DFT results

Within PBE, NiCoMn<sub>2</sub> (space group P4/mmm) is found to have a N(E) within ~0.2 eV of E<sub>F</sub> of 0.713 states/eV per atom, a near-E<sub>F</sub> spin polarization of 46.84 % and a largest on-site spin moment of 3.457 μB.
ordered Cd<sub>0.25</sub>Mg<sub>0.5</sub>Zn<sub>0.25</sub>S<sub>0.75</sub>Se<sub>0.25</sub> (space group Cm) (under biaxial strain of +2.4% in the (001) plane) was studied in PBEsol, where its electron effective mass m* equals 0.18 m_e.
ordered In<sub>0.5</sub>Sc<sub>0.5</sub>N (space group P3m1) was studied in PBE (remark: doubtful), where its harmonic mean of the directional hole effective masses equals 0.582 m_e.
CuLaS<sub>2</sub> (space group P2<sub>1</sub>/c) (-2% [010] uniaxial strain) was studied in PBEsol, where its a-axis length equals 6.568 angstrom, its b lattice parameter equals 7.090 angstrom, its lattice constant c equals 6.867 angstrom, its crystal density equals 5.593 g/cm3, its average distance from each atom to its closest neighbor equals 2.443 angstrom and its shortest La–neighbor distance in the first coordination shell equals 2.826 angstrom. In experiments on CuLaS2 (P21/c), a = 6.619, b = 7.31, c = 6.926 Å (diffraction, on the paper's own axes). In experiments on unstrained CuLaS2 (monoclinic, P21/c), the density is 5.29 g/cm³ (single crystal, directly measured density).
Within GW (G₀W₀@PBE), B3PAsSb (space group P3m1) is found to have a calculated minimum vertical band gap of 1.943 eV.
Within PBEsol, CuAgCl<sub>2</sub> (space group R3m) is found to have an average volume per atom of 22 Å^3/atom.
Mn3Co3Pt2 (space group P4mm) was studied in r2SCAN (remark: not the ground state), where its N(E) within ~0.2 eV of E<sub>F</sub> equals 0.533 states/eV per atom, its near-E<sub>F</sub> spin polarization equals -39.17 % and its largest on-site spin moment equals 3.881 μB.
A two-dimensional (2D) nanosheet of PdPtSe<sub>2</sub>S<sub>2</sub> (under an in-plane biaxial strain of +0.8%) was studied in HSE06 (remark: doubtful: the cell may not be fully relaxed), where its calculated minimum vertical band gap equals 2.309 eV.
CoScO<sub>3</sub> (space group R-3c) was studied in PET-OMat-S (machine-learned potential), where its average volume per atom equals 10 Å^3/atom.
Within HSE06@PBE, B1 AlN (under biaxial strain of +1% in the (111) plane) is found to have a calculated band-gap energy of 5.7 eV. When unstrained AlN (phase not stated) is measured, the band gap is 6.2 eV (extrapolated to 0 K, Varshni fit).
Zn<sub>6</sub>SeS<sub>2</sub>Te<sub>3</sub> (space group P31m) (under biaxial strain of -0.8% in the (0001) plane) was studied in HSE06@PBE, where its calculated band-gap energy equals 1.2 eV.
Within HSE06, SnPb3Te4 (space group Pm-3m) is found to have a calculated minimum vertical band gap of 0.214 eV.